Computed values

## thallium(I) selenide (space group P31m)
r2SCAN+rVV10 results
elastic shear modulus: 9 GPa
Young's modulus: 24 GPa

## potassium chromate (space group P-3m1)
r2SCAN results
magnetic moment per atom: 0.00 μB per atom

## NaPBr6 (space group R3)
r2SCAN results
formation energy from the elements: -0.59 eV atom⁻¹

## Cs2NiPdCl6 (space group P-6m2)
r2SCAN+U results
maximum on-site magnetic moment: 1.62 Bohr magnetons
spontaneous magnetization: 0.00 T

## Cs2ScAlS4 (space group C2/c)
HSE06 results
atomic volume: 30.8 A^3/atom

## silver carbonate (space group P2_1/m)
HSE06 results
computed min. direct gap: 2.65 eV

## natroxalate (sodium oxalate)
HSE06 results
computed bandgap: 5.29 eV

## Nb4Ru3 (space group R-3)
PBE results
formation energy from the elements: -0.21 eV atom⁻¹

## Cs2Pt3S4 (space group Fmmm)
HSE06 results
computed bandgap: 2.61 eV

## CaNi2P2 (space group I4/mmm)
PBE results
magnetic moment per atom: 0.00 μB per atom

## V (space group Im-3m)
PBE results
atomic volume: 13.4 A^3/atom
experimental value: volume 13.85 Å³/atom (diffraction)

## TaWB2 (space group Amm2)
PBE results
atomic volume: 10.9 A^3/atom

## LaPtIn (space group P-62m)
r2SCAN+rVV10 results
crystallographic density D_x: 10.50 g/cm3
ΔE vs. competing phases: -64 meV/atom
cohesive energy of the solid: 5.43 eV atom⁻¹
D(E_F): 0.77 per eV per atom

## Bi3TeSe2F3 (space group Cm)
r2SCAN+rVV10 results
magnetic moment per atom: 0.00 μB per atom

## SrMnGa2Ge (space group P4/nmm)
r2SCAN results
atomic volume: 20.7 A^3/atom

## BaSrPb2O6 (space group P2_1/m)
r2SCAN results
crystallographic density D_x: 7.97 g/cm3
ΔE vs. competing phases: 12 meV/atom
cohesive energy of the solid: 4.56 eV atom⁻¹

## lead fluoride (space group P6_3/mmc)
r2SCAN+rVV10 results
formation energy from the elements: -2.50 eV atom⁻¹
experimental value: PbF2 (orthorhombic, Pnma): formation enthalpy -666.5 kJ/mol (298 K)

## iodosyl trifluoride (space group Cm)
r2SCAN results
atomic volume: 16.0 A^3/atom

## Pd2TeSe3 (space group P1)
HSE06 results
computed min. direct gap: 1.08 eV

## RbSrBi (space group Pnma)
r2SCAN+rVV10 results
crystallographic density D_x: 4.90 g/cm3
ΔE vs. competing phases: -49 meV/atom
cohesive energy of the solid: 2.66 eV atom⁻¹

## LaTiOsO6 (space group P4_2/m)
HSE06 results
HSE06 band gap: 1.22 eV

## RbLiZnS2 (space group I-4m2)
PBE results
atomic volume: 22.3 A^3/atom

## WOs3Ir (space group P2_1/m)
r2SCAN results
bulk modulus B_0: 398 GPa

## sodium aluminum sulfate (space group C2/m)
r2SCAN results
crystallographic density D_x: 2.88 g/cm3
ΔE vs. competing phases: -5 meV/atom
cohesive energy of the solid: 4.79 eV atom⁻¹
experimental value: density 2.85 g/cm³ (monoclinic)